Simulation summary

tetragonal Ag8Ga (I4/mmm) was studied in WC, where its calculated bandgap energy equals 0.00 eV.
tetragonal Al4GaN4As (I-4m2) (+1.5% [001] uniaxial strain) was studied in r2SCAN+rVV10, where its density of states within about 0.2 eV of the Fermi energy equals 0.103 states/eV per atom, its strain energy per atom equals 1.210 meV/atom and its uniaxial stress (+ tensile, − compressive) equals 2.073 GPa.
Within DFT-LDA, tetragonal MnAu5Sb (P4/mmm) is found to have a c13 of 118.0 GPa, a c33 of 163.2 GPa, a c44 of 33.88 GPa, a maximum local spin moment of 4.012 Bohr magnetons, a MAE (positive for easy axis) of -0.150 meV/atom and a Ku of -1.311 MJ/m³.
tetragonal CuIn3P2Te2 (P-4m2) was studied in r2SCAN meta-GGA, where its arithmetic mean of the Voigt and Reuss shear moduli equals 27.38 GPa, its Young's modulus (Voigt–Reuss–Hill average) equals 70.92 GPa, its c11 equals 100.9 GPa, its c12 equals 25.99 GPa and its c13 equals 45.86 GPa.
monoclinic Re2MoTe6 (C2/m) (under 4 GPa pressure) was studied in r2SCAN+rVV10, where its distance from molybdenum to the furthest atom in its first coordination sphere equals 3.383 angstrom and its volumetric change equals -7.909 %.
Within r2SCAN+rVV10, triclinic C12H36Cl12O6S6Tc3 (P-1) (remark: without LO-TO splitting) is found to have a top zone-centre optical mode of 3168 cm^-1.
orthorhombic Ga2AlB2N5 (Imm2) ([010]–[001] shear strain: +1.8%) was studied in r2SCAN meta-GGA, where its calculated bandgap energy equals 3.43 eV.
Measurements on unstrained As2S3 (monoclinic, P21/c) find a band gap of 2.6 eV. Within HSE06+D3, triclinic As2S3 (P-1) (+2% biaxial strain in (001), no Poisson relaxation) is found to have a calculated bandgap energy of 2.84 eV.
tetragonal YMn2Sn2 (I4/mmm) was studied in r2SCAN+SOC (remark: not the ground state), where its total magnetic moment per atom equals 1.57 μ_B/atom.
Within DFT (PBEsol), monoclinic BeZnSe2 (Cm) is found to have a calculated minimum direct band gap of 2.354 eV.
Within HISS, triclinic Ag2SnGeSi2P6 (P1) (P1 ordering, 57% unlike pairs) (remark: doubtful: it includes the strain energy of another functional's geometry) is found to have a configurational energy relative to the ordered P1 structure containing 71% unlike pairs of 1.018 meV/atom.
Within r2SCAN meta-GGA, tetragonal ZrFeGa5 (P4/mmm) is found to have a density of states within about 0.2 eV of the Fermi energy of 0.327 states/eV per atom.
corundum-type Mg4Ta2O9 (+1.5% biaxial strain in (0001), no Poisson relaxation) was studied in B3LYP, where its calculated minimum direct band gap equals 6.145 eV.
Within HSE06 hybrid DFT, trigonal HfNbTe4 (P-3m1) is found to have a calculated bandgap energy of 0.00 eV.
Within DFT (PBEsol), tetragonal Co2As (I4/mmm) is found to have a calculated bandgap energy of 0.00 eV.
U4ReOsAl6 (P-3m1) (+4.5% uniaxial strain along [0001]) was studied in PET-OMat-S (machine-learned potential), where its volume per atom equals 18.5 Å3/atom.
W2Ru7Co (P3m1) was studied in DFT (PBEsol), where its enthalpy of formation equals 0.08 eV atom⁻¹.
tetragonal Ir3Co (I4/mmm) (+2% [001] uniaxial strain) was studied in DFT (PBEsol), where its uniaxial stress (+ tensile, − compressive) equals 8.291 GPa.
Sr3Pd (P6322) was studied in HSE06 hybrid DFT, where its volume per atom equals 44.0 Å3/atom.
Within HSE06 hybrid DFT, CaMgZn2Se4 (Amm2) is found to have a calculated bandgap energy of 2.71 eV.
When Sc2O3 (Ia-3) is measured, the volume is 11.92 Å³/atom (diffraction). Sc2O3 (Pbca) was studied in PET-OMAD-S (machine-learned potential), where its volume per atom equals 11.3 Å3/atom.
Within HSE06 hybrid DFT, U3ReO12 (Im-3m) (+2.25% biaxial strain in the (110) plane, other dimensions held) (remark: doubtful) is found to have a calculated bandgap energy of 0.23 eV.
orthorhombic Sc3CuO (Cmcm) (+2% [100] uniaxial strain) was studied in OFR2, where its density of states within about 0.2 eV of the Fermi energy equals 0.880 states/eV per atom.
monoclinic Ir5Ge (C2/m) was studied in r2SCAN meta-GGA, where its density of states within about 0.2 eV of the Fermi energy equals 0.801 states/eV per atom.
monoclinic Co3PdTe8 (C2/m) was studied in HSE06 hybrid DFT (remark: doubtful: it includes the strain energy of another functional's geometry), where its enthalpy of formation equals -0.25 eV atom⁻¹.
Within SCAN+rVV10, orthorhombic Nb3InN (Cmcm) (remark: doubtful: it includes the strain energy of another functional's geometry) is found to have an enthalpy of formation of -0.61 eV atom⁻¹.
CaCdOS (P63mc) (+1.5% uniaxial strain along [0001], other dimensions held) was studied in r2SCAN meta-GGA, where its calculated minimum direct band gap equals 2.141 eV.
tetragonal PdNiAu6 (I4/mmm) was studied in DFT (PBEsol), where its volume per atom equals 15.9 Å3/atom.
hexagonal ZrAgSn (P-62m) was studied in PET-MAD-S 1.6 (machine-learned potential), where its c44 equals 41.76 GPa, its Poisson's ratio (Voigt–Reuss–Hill average) equals 0.342, its aggregate compressional wave velocity VP equals 4.106 km s⁻¹, its isotropic aggregate VS equals 2.011 km s⁻¹ and its θD^el equals 245.7 K.
rhombohedral CsRb3Gd4Te8 (R-3m) was studied in HSE12, where its c33 equals 49.05 GPa, its c44 equals 17.99 GPa, its maximum local spin moment equals 7.076 Bohr magnetons, its Poisson's ratio (Voigt–Reuss–Hill average) equals 0.249, its aggregate compressional wave velocity VP equals 3.060 km s⁻¹ and its isotropic aggregate VS equals 1.770 km s⁻¹.
tetragonal WMo2Ni2 (I4mm) (uniaxial [001] strain of -2.4%, laterally clamped) was studied in r2SCAN meta-GGA, where its mean distance to the closest neighbouring atom equals 2.509 angstrom, its shortest Ni–neighbor distance in the first coordination shell equals 2.463 angstrom and its distance from nickel to the furthest atom in its first coordination sphere equals 3.128 angstrom.
Within DFT (PBEsol), BaFe4O7 (P63/m) (+1.5% uniaxial strain along [1-100]) (remark: not the ground state) is found to have a total magnetic moment per atom of 1.00 μ_B/atom.